1. hexagonal Zr<sub>4</sub>TlCdC<sub>2</sub> (space group No. 187): PET-MAD-S 1.6 (machine-learned potential) average volume per atom 18.5 Å³ per atom
2. orthorhombic Rb<sub>4</sub>ZrTiBi<sub>4</sub> (space group No. 23): mBEEF average volume per atom 44.8 Å³ per atom
3. cubic Ni<sub>2</sub>CuPb (space group No. 225): r2SCAN average volume per atom 13.7 Å³ per atom
4. MgPdPtGe2 (space group I-4m2): HSE06 average volume per atom 18.0 Å³ per atom
5. tetragonal CoAl<sub>2</sub> (space group No. 139): r2SCAN (remark: doubtful: a missing or small moment may come from starting with too little spin, or none) average volume per atom 12.5 Å³ per atom
6. monoclinic C<sub>26</sub>H<sub>8</sub>F<sub>4</sub>N<sub>4</sub>S<sub>2</sub> (space group No. 14), at a pressure of 1.5 GPa: rVV10 average volume per atom 10.6 Å³ per atom [experimental value: C26H8F4N4S2 (P21/c) at ambient pressure: volume = 12.05 Å³/atom (298 K, diffraction)]
7. orthorhombic MgHf<sub>3</sub>Ir<sub>2</sub>NiIn<sub>2</sub> (space group No. 38): r2SCAN average volume per atom 17.9 Å³ per atom
8. monoclinic V<sub>4</sub>CoSe<sub>8</sub> (space group No. 12): PBEsol average volume per atom 17.2 Å³ per atom
9. tetragonal LaCdIn<sub>2</sub>Al<sub>4</sub> (space group No. 123), +3% uniaxial deformation along [110]: MS2 average volume per atom 23.1 Å³ per atom
10. Ag2GeTe3 (space group Cmc21), -4.5% biaxial strain in the (100) plane: r2SCAN average volume per atom 30.0 Å³ per atom
11. monoclinic C<sub>8</sub>H<sub>4</sub>N<sub>2</sub>S<sub>2</sub> (space group No. 14): r²SCAN+D3(BJ) average volume per atom 11.5 Å³ per atom [experimental value: volume = 11.69 Å³/atom (153 K, diffraction)]
12. La2Ni3MnPb4 (space group P-4m2): PET-OMat-S (machine-learned potential) (remark: not the ground state) average volume per atom 22.7 Å³ per atom